Calculated properties

With MACE-MPA-0 (machine-learned potential), we obtain for NbAlSr2O6 (#123) an elastic constant C44 of 97.08 GPa, a Poisson's ratio (Hill average) of 0.245, a longitudinal speed of sound in a polycrystal of 7.452 km/s, a transverse speed of sound in a polycrystal of 4.332 km/s and an elastic Debye temperature of 616.1 K.
Calculations on stolzite (WPbO4) with PBE0@PBE yield a computed smallest direct gap of 5.351 eV. As measured, it has an optical gap of 4.3 eV (exciton peak from polarized reflectivity).